First-principles data

crystal	space group	case	theory	remark	result	experiment
tetragonal Na2MoF5	P4/mmm, No. 123	-	TPSS	not the ground state	max. atomic spin moment m_s 2.552 Bohr magnetons	-
tetragonal La2ScAg3	P4/mmm, No. 123	keeping the Ca2ScAg3 lattice	GGA-PBEsol	-	out-of-plane (c-axis) ρλ product 15.81 10⁻¹⁶ Ω m²	-
monoclinic Ba3RaPd2O6	C2, No. 5	-	r2SCAN+rVV10	-	atomic volume 17.6 Å³/atom	-
rhombohedral VSTe	R-3m, No. 166	-	rVV10	-	enthalpy of formation -0.62 eV atom⁻¹	-
BaIn2O4	Fd-3m	at 1.5 GPa	DSH	-	calculated lowest direct bandgap 4.494 eV	BaIn2O4 (monoclinic, P21/c) at ambient pressure: band gap 2.8 eV (powder, diffuse reflectance)
tetragonal TaAl2	P4/mmm, No. 123	-	GGA-PBEsol	-	near-Fermi-level density of states (DOS, window half-width ≈ 0.4 eV) 0.636 states/eV per atom; max. Γ phonon freq. (computed cell) 355.3 cm^-1	-
trigonal BaSnWO6	P312, No. 149	-	r²SCAN	-	atomic volume 15.8 Å³/atom	-
trigonal Hf2TiNbN4	P3m1, No. 156	-	AM05	-	calculated E_gap 0.00 eV	-
tetragonal ordered Ta0.5Nb0.5Mo3	P4/mmm, No. 123	biaxial ε_∥ = +2%, (100) plane	PET-MAD-S 1.6 (machine-learned potential)	-	elastic strain energy 11.64 meV per atom; mean biaxial stress (tension positive) 5.530 GPa	-
LaCoAl5	P4/mmm	at 4.5 GPa	GGA-PBEsol	without LO-TO splitting	highest-frequency Γ mode without LO–TO splitting 392 cm^-1	-
monoclinic LaBi2As	C2/m, No. 12	-	GGA-PBEsol	-	atomic volume 27.2 Å³/atom	-
tetragonal Ag2CdSnTe4	I-42m, No. 121	-	PET-MAD-S 1.6+D3(BJ) (machine-learned potential)	-	Hill shear modulus 9.90 GPa; Hill-averaged Young's modulus 27.59 GPa; elastic tensor component C11 49.70 GPa; elastic tensor component C12 40.06 GPa; elastic tensor component C13 39.90 GPa; elastic tensor component C33 50.76 GPa	-
monoclinic CuAg3In2	P2/m, No. 10	-	GGA-PBEsol	doubtful: it relaxed to a cell whose proportions differ from the given one's by over 8%; without LO-TO splitting	highest-frequency Γ mode without LO–TO splitting 161 cm^-1	-
tetragonal AgAlSnS4	I-4, No. 82	biaxially strained by +1.6% in the (001) plane, cell otherwise fixed	HSE	-	calculated E_gap 2.69 eV	-
Pt3Mg	Cmmm	-	PET-OMat-S (machine-learned potential)	-	enthalpy of formation -0.54 eV atom⁻¹	Pt3Mg (Pm-3m): formation enthalpy -178 kJ/mol (powder, 298 K, solution calorimetry in tin)
NaHS	R3m	-	HSEsol	-	calculated lowest direct bandgap 4.220 eV	-
cubic Ba2ZrSnO6	Fm-3m, No. 225	-	GGA-PBEsol	-	atomic volume 14.3 Å³/atom	-
rhombohedral Ni2Ag3	R-3m, No. 166	keeping the Pt2Ag3 lattice	EAM (force field)	-	lowest zone-center optical phonon frequency (negative if imaginary) 35.99 cm^-1	-
tetragonal LiCu2VS4	P-42m, No. 111	-	HLE16	-	average electron effective mass 3.51 mₑ	-
rhombohedral CoPt2NiSi2	R3m, No. 160	-	SCAN+rVV10	-	enthalpy of formation -0.57 eV atom⁻¹	-
orthorhombic ordered Ga0.75Al0.25P0.25Sb0.75	Amm2, No. 38	keeping the Ga3AlPAs3 lattice	rSCAN	-	calculated lowest direct bandgap 0.218 eV	-
monoclinic In4AlAsN2Sb2	Cm, No. 8	-	r²SCAN	doubtful: the cell and its end members may not have kept one structure	energy of mixing ΔE_mix (reference states: In4AlAs3Sb2 and In4AlN3Sb2, both in space group Cm) 61.71 meV per atom	-
monoclinic CdHg5Se2Te4	Cm, No. 8	-	HSE	-	calculated E_gap 0.00 eV	-
Rb2HOBr	P21/m	-	r²SCAN	-	atomic volume 26.4 Å³/atom	-